First-principles data

HfZrAg2Sn4 intermetallic [P4mm] by DFT-r2SCAN → electronic DOS in a window of about ±0.4 eV centered on the Fermi energy 0.406 states/eV per atom
TaAl2 intermetallic [Pnma] by TM (remark: doubtful: it includes the strain energy of another functional's geometry) → formation enthalpy -0.3 eV/atom
AgCuAuInBi2 [Pm], superlattice with a 2 + 2 repeat by DFT-PBEsol → formation enthalpy 0.0 eV/atom
MoNi3 intermetallic [P63/mmc] by DFT-r2SCAN → a 5.031 Å, c-axis lattice parameter 4.236 Å, mass density 9.732 g cm⁻³, average nearest-neighbour interatomic distance 2.513 Å, avg. distance from Mo to its 12 NNs 2.542 Å
Ni2Au intermetallic [P-3m1] by WC → magnetic moment per atom 0.4 μ_B/atom
Ti4CO2N [P4/mmm], superlattice with a 1 + 1 repeat by DFT-HSE06 (remark: doubtful: it includes the strain energy of another functional's geometry) → formation enthalpy -2.0 eV/atom
manganese platinum selenide MnPtSe4 [C2/m] by rev-vdW-DF2 → maximum local spin moment 2.823 μB
YSiGe [P6/mmm], superlattice with a 1 + 1 repeat by r2SCAN+D3(BJ)+SOC → mean atomic volume 20 Å³/atom
Ba2SrBi2 intermetallic [P-3m1] by DFT-PBEsol → formation enthalpy -0.9 eV/atom
Zr4RhFe [I422] by DFT-PBEsol → formation enthalpy -0.4 eV/atom
Pd3AuIn [C2/c] by DFT-PBEsol → electronic DOS in a window of about ±0.4 eV centered on the Fermi energy 0.432 states/eV per atom
Ag2CuNiIn4 intermetallic [P-6m2], superlattice with a 1 + 1 repeat by WC → theoretical E_g 0.0 eV
tantalum selenide TaSe2 [R-3m] by r2SCAN+D3(BJ) → mean atomic volume 22 Å³/atom [experiment: TaSe2 (P63/mmc): volume 21.58 Å³/atom (diffraction)]
Fe3AlSiGe [Pmma], 2 + 2 superlattice by DFT-r2SCAN → mass density 7.421 g cm⁻³, average nearest-neighbour interatomic distance 2.369 Å, a 3.963 Å, unit-cell edge length b 8.391 Å, c-axis lattice parameter 7.947 Å, avg. distance from Si to its 8 NNs 2.386 Å
Sc2NiPd intermetallic [P4/mmm], superlattice with a 1 + 1 repeat by OFR2 (remark: doubtful: it includes the strain energy of another functional's geometry) → formation enthalpy -0.7 eV/atom
Ti2Tc2NiPdAl2 [P-4m2], superlattice with a 2 + 2 repeat by DFT-PBEsol (remark: doubtful: the average over energy may be far from the value at the Fermi level itself, and can even change the other way) → electronic DOS in a window of about ±0.4 eV centered on the Fermi energy 0.365 states/eV per atom
Zr4Pt4SiGe3 [Pm] by PET-OMAD-S (machine-learned potential) → formation enthalpy -1.1 eV/atom
HfTaMn2 intermetallic [P4/mmm] by DFT-PBEsol → electronic DOS in a window of about ±0.4 eV centered on the Fermi energy 0.851 states/eV per atom, degree of spin polarisation around E_F -16.66 %, maximum local spin moment 0.268 μB
CoNiInSb [Pmn21] by DFT-r2SCAN → mass density 8.689 g cm⁻³, average nearest-neighbour interatomic distance 2.525 Å, a 3.862 Å, unit-cell edge length b 5.181 Å, c-axis lattice parameter 6.765 Å, avg. distance from Sb to its 6 NNs 2.567 Å
samarium cobalt germanide SmCoGe [P4/nmm] by DFT-PBEsol → mean atomic volume 18 Å³/atom
ordered PbSe0.5S0.5 [P4/mmm], superlattice with a 3 + 3 repeat by PET-MAD-S 1.6 (machine-learned potential) → polycrystalline shear modulus in the Voigt-Reuss-Hill approximation 24.49 GPa, modulus of elasticity (Hill average) 63.44 GPa, ν_VRH 0.295, longitudinal wave speed c_L in a polycrystal 3.300 km s⁻¹, transverse sound velocity v_t of the polycrystalline aggregate 1.778 km s⁻¹, Θ_D (elastic) 194.2 K
Y2NiRh intermetallic [Pmma], superlattice with a 1 + 1 repeat by SevenNet-0 (machine-learned potential) → formation enthalpy -0.6 eV/atom
BaPb2 [P-3m1] by DFT (LDA) → formation enthalpy -0.6 eV/atom
SiS2, nanosheet, parallel-stacked bilayer, S on top of S by HSE06+D3 → theoretical E_g 2.2 eV
barium copper oxide BaCu2O2 [I41/amd] by DFT-r2SCAN → mean atomic volume 16 Å³/atom [experiment: volume 16.48 Å³/atom (diffraction)]
SrCaF4 [P4/nmm], 4 + 4 superlattice by DFT-HSE06 → theoretical E_g 9.0 eV
Ti2SeS [P-6m2], 1 + 1 superlattice by DFT-r2SCAN → electronic DOS in a window of about ±0.4 eV centered on the Fermi energy 0.304 states/eV per atom
Ti2ON [P-62m], 1 + 1 superlattice by rSCAN → electronic DOS in a window of about ±0.4 eV centered on the Fermi energy 0.539 states/eV per atom
MnV2Mo [Immm] by mBEEF → theoretical E_g 0.0 eV
C15 TiCr2 by DFT-r2SCAN → a 6.823 Å, mass density 6.351 g cm⁻³, average nearest-neighbour interatomic distance 2.551 Å, avg. distance from Ti to its 16 NNs 2.860 Å [experiment: a = 6.91 Å]
barium cobalt rhodium arsenide BaCoRhAs2 [I-4m2] by DFT-r2SCAN → electronic DOS in a window of about ±0.4 eV centered on the Fermi energy 0.738 states/eV per atom
zirconium nickel germanide ZrNi2Ge2 [I4/mmm] by DFT-PBEsol → formation enthalpy -0.6 eV/atom